- rhombohedral ordered Cd0.75Zn0.25Te (space group #160): Stillinger-Weber (force field) B0 46 GPa
- tetragonal YbFCl (space group #129): WC electron effective mass 0.80 m_0
- hexagonal BaGe3O4 (space group #190), under biaxial strain of +1.6% in the (10-10) plane: evGW@r2SCAN calculated Eg (direct) 3.820 eV
- tetragonal AlPd7 (space group #139), under biaxial strain of +0.8% in the (001) plane: PBEsol volume 14 A^3/atom
- GaPbIO6 (space group P312): QSGW calculated E_gap 4.7 eV
- PtPd2Sn (space group P4/mmm): PET-MAD-S 1.6 (machine-learned potential) Debye characteristic temperature from elastic data 266.4 K
- tetragonal Pt9Pd3Sc2Mg2 (space group #139): PBEsol volume 15 A^3/atom
- orthorhombic LiSb3O4Cl2 (space group #38): r²SCAN volume 17 A^3/atom
- tetragonal ordered PbSnS0.5Se1.5 (space group #99): BEEF-vdW reciprocal of the direction-averaged inverse hole effective mass 0.421 m_0
- hexagonal CuSrGe (space group #194): HSEsol calculated E_gap 0.0 eV
- delta1-molybdenum mononitride: r²SCAN B0 370 GPa [experiment: MoN (P63mc): bulk modulus 345 GPa (powder, synchrotron X-ray diffraction in a diamond anvil cell)]
- triclinic C10H34N4Rb2O22P4 (space group #2): rVV10 Hill shear modulus 7.60 GPa, isotropic Young's modulus in the Voigt–Reuss–Hill (VRH) scheme 20.45 GPa, Poisson's ratio (Voigt–Reuss–Hill average) 0.346
- tetragonal carbon dioxide (CO2) (space group #136), 1 GPa: mBEEF electron effective mass 0.72 m_0
- tetragonal Cr4WTa5 (space group #123): MACE-MPA-0 (machine-learned potential) volume 15 A^3/atom
- cubic Pt3Co (space group #221), uniaxial ε_[110] = +1.5%, ε⊥ = 0: BEEF-vdW (remark: doubtful) density of electronic states g(E) within roughly 0.2 eV on either side of the Fermi level 1.396 states/eV per atom, average Fermi velocity 3.024 10⁵ m/s, degree of spin polarisation around EF -40.72 %, elastic strain energy 3.197 meV/atom
- tetragonal SnWBa4O8 (space group #123): SCAN density of electronic states g(E) within roughly 0.4 eV on either side of the Fermi level 0.210 states/eV per atom